DFT results

Al4PSbAs2 (No. 82) (+2.4% biaxial strain in (001), no Poisson relaxation) was studied in PBE0, where its calculated lowest direct bandgap equals 2.373 eV.
A free-standing 2D crystal of Sb2Te3 (under an in-plane biaxial strain of +2%) was studied in HSE06@PBE, where its calculated lowest direct bandgap equals 1.185 eV.
Within LDA, SnPbSi2Ge4 (I-4) (+1% biaxial strain in the (001) plane) (remark: doubtful: the gap is so narrow that the bands may be crossed or inverted) is found to have a calculated lowest direct bandgap of 0.195 eV.
Within r2SCAN, nitratine (NaNO3) (+1% strain along [11-20], no Poisson relaxation) is found to have a calculated lowest direct bandgap of 3.836 eV.
Within HSE06@PBE, GeSi2N4 (No. 9) (+1.6% strain along [100], no Poisson relaxation) is found to have a calculated lowest direct bandgap of 4.699 eV.
TiGeO4 (No. 65) was studied in HSE06, where its calculated lowest direct bandgap equals 2.812 eV.
Within HSE06, BaSr2Hf3O9 (P4/mmm) is found to have a calculated lowest direct bandgap of 5.567 eV.
ScIn3O6 (No. 164) (uniaxially strained by +1.6% along [11-20]) was studied in LDA, where its calculated lowest direct bandgap equals 1.058 eV.
Ca2ZrHfO6 (Fm-3m) was studied in HSE06@PBE, where its calculated lowest direct bandgap equals 5.394 eV.
LuYAl2O6 (No. 123) was studied in WC, where its calculated lowest direct bandgap equals 3.575 eV.
ordered W0.5Mo0.5O3 (No. 4) was studied in PBEsol, where its calculated lowest direct bandgap equals 1.234 eV.
Within PBEsol, AlCdInO4 (R3m) is found to have a calculated lowest direct bandgap of 1.115 eV.
Within HSE06@PBE, Ba2ZrPbO6 (P4/mmm) (+1% biaxial strain in the (110) plane, other dimensions held) is found to have a calculated lowest direct bandgap of 2.890 eV.
Within HSE06@PBE, elpasolite Cs2KInF6 (+1.5% shear, axes [110] and [001]) is found to have a calculated lowest direct bandgap of 7.686 eV.
GaAl2P3 (P3m1) (-1.5% biaxial strain in the (11-20) plane) was studied in HSE06@PBE, where its calculated lowest direct bandgap equals 2.888 eV.
Within GW (G0W0 from PBE), Si2N2O (No. 36) (under biaxial strain of -3% in the (010) plane) is found to have a calculated lowest direct bandgap of 7.618 eV.
PbZrO3 (No. 62) was studied in HSE06@PBE, where its calculated lowest direct bandgap equals 3.788 eV.
Within r2SCAN, Sc2InAlN4 (No. 10) is found to have a calculated lowest direct bandgap of 1.941 eV.
Within r2SCAN+rVV10, SnGe2Te2Se (P1) is found to have a calculated lowest direct bandgap of 0.464 eV.
Within HSE06@PBE, a sheet of MgZnPI (+2% uniaxial strain in its plane, at right angles to a shortest lattice vector) is found to have a calculated lowest direct bandgap of 1.876 eV.
ordered Ga1.5Al0.5O3 (No. 8) was studied in PBE0@PBE, where its calculated lowest direct bandgap equals 5.014 eV. Measurements on Ga1.5Al0.5O3 (alloy, monoclinic beta, C2/m) find a band gap of 5.15 eV (film, XPS energy loss onset).
TiSn3Se8 (No. 166) was studied in HSEsol, where its calculated lowest direct bandgap equals 0.558 eV.
Within r2SCAN, a free-standing 2D crystal of InTe is found to have a calculated lowest direct bandgap of 2.138 eV.
Within PBE+U+SOC, ordered Hf0.5Ti0.5O2 (No. 119) (P = 5 GPa) is found to have a calculated lowest direct bandgap of 2.976 eV.
Within GLLB-SC, anatase HfO2 is found to have a calculated lowest direct bandgap of 7.785 eV. In the lab, HfO2 (monoclinic, P21/c) shows a smallest direct gap of 5.61 eV (powder, 300 K, diffuse reflectance).
ordered AlP0.5As0.5 (No. 160) (uniaxially strained by +1.5% along [0001]) was studied in PBE, where its calculated lowest direct bandgap equals 2.045 eV.
ordered In0.5Ga0.5S (No. 187) was studied in LDA, where its calculated lowest direct bandgap equals 0.937 eV.
ordered Cs0.5Rb0.5I4 (No. 7) (under biaxial strain of -2% in the (001) plane) was studied in HSE06@PBE, where its calculated lowest direct bandgap equals 2.680 eV.
Within PBE+D3(BJ), NiPS3 (No. 12) (under biaxial strain of -1% in the (001) plane) is found to have a calculated lowest direct bandgap of 0.715 eV. In the lab, unstrained NiPS3 (monoclinic, C2/m) shows a band gap of 1.6 eV (approximate).
Within PBE0@PBE, cubic SrZrO3 is found to have a calculated lowest direct bandgap of 6.285 eV.
Within PBEsol, Ba2PbZr3O9 (No. 123) (cell parameters taken from Ba2PbTi3O9) is found to have a calculated lowest direct bandgap of 3.510 eV.
Within PBE0@PBE, HfGeO4 (No. 113) is found to have a calculated lowest direct bandgap of 5.119 eV.